hexagonal Ag1 La1 O2(11$\bar{2}$0) surface (P6$_3$/mmc), 3.8 Å thick film by PBE+D3(BJ) -> electron affinity 1.59 eV
beta-Si$_3$N$_4$(0001) surface, 4.3 Å thick film by PBE+D3 (remark: doubtful: it includes the strain energy of another functional's geometry) -> surface energy 3.12 J/m2 [measured: Si3N4 (phase not stated): mean surface energy = 1.8 J/m² (powder, clean, not oxidised)]
C15 HfZn2 (Fd-3m) by r2SCAN -> lattice constant a 7.283 Å [measured: a = 7.32 Å (diffraction)]
rhombohedral C1 N1 Ti2(11$\bar{2}$0) surface (R$\bar{3}$m), 6.1 Å thick film by PBE -> work function 3.68 eV
rhombohedral In1 Sb1 Se1 Te2 (R3m), 2D slab, thickness of 2 layers by PBE+D3(BJ) (remark: doubtful) -> ionization potential 4.61 eV
cubic H2 Sr1 (Fm$\bar{3}$m) by PBE+D4 -> volume 16.3 Å³/atom [measured: H2 Sr1 (Pnma): volume = 14.93 Å³/atom (293 K, diffraction)]
B11 TiCu, neutral vacant Ti site (Va$_{Ti}$), calculated in a cell of 32 atoms by PBE (remark: doubtful: the result may have an error that comes from the set-up or the analysis) -> mean outward shift of the defect site's first shell of neighbours -0.067 Å
monoclinic C3 Ge1 Si6 (Cm), Al substitutional on C (Al$_{C}$) (site 1 of 3), site fraction 1/9 by r2SCAN+SOC (remark: doubtful: it includes the strain energy of another functional's geometry) -> substitution energy 0.93 eV
tetragonal Al2 Rh1 Ru3 Ti2 (I$\bar{4}$m2) by PBE -> lattice constant a 4.293 Å, lattice constant c 12.21 Å
monoclinic Al5 Cu3 Ru2(1 1 0) surface (C2/m), 15.9 Å thick film by BLYP -> work function 3.91 eV
trigonal As4 Ba1 In4 Sr1 (P$\bar{3}$m1), neutral interstitial Li atom (Li$_{i}$), calculated in a cell of 30 atoms by PBE -> calculated gap between filled and empty levels 0.000 eV
monoclinic Al1 Ni1 (C2/m) by r2SCAN (remark: doubtful: it includes the strain energy of another functional's geometry) -> formation energy -0.48 eV/atom [measured: Al1 Ni1 (CsCl type, Pm-3m): formation enthalpy = -28.3 kcal/mol (298 K)]
rhombohedral ordered Cd$_{0.8}$Hg$_{0.2}$Te (R3m) by Stillinger-Weber (force field) -> shear modulus (Hill average) 18.73 GPa, Young's modulus (Hill average) 49.00 GPa, elastic constant C11 69.75 GPa, elastic constant C12 30.23 GPa, elastic constant C13 27.73 GPa, elastic constant C33 72.15 GPa
rhombohedral Ca1 H3 Ni1 (R$\bar{3}$m), Mg substitutional on Ca (Mg$_{Ca}$), site fraction 1/7 by SevenNet-l3i5 (machine-learned potential) -> substitution energy 1.41 eV
rhombohedral Al1 Cd1(10$\bar{1}$0) surface (R$\bar{3}$m), 6.0 Å thick film by PBE+D3 -> surface energy 0.81 J/m2
trigonal Al1 As1 Ga1 N1(11$\bar{2}$0) surface (P3m1), 3.6 Å thick film by LDA -> calculated smallest direct gap 2.197 eV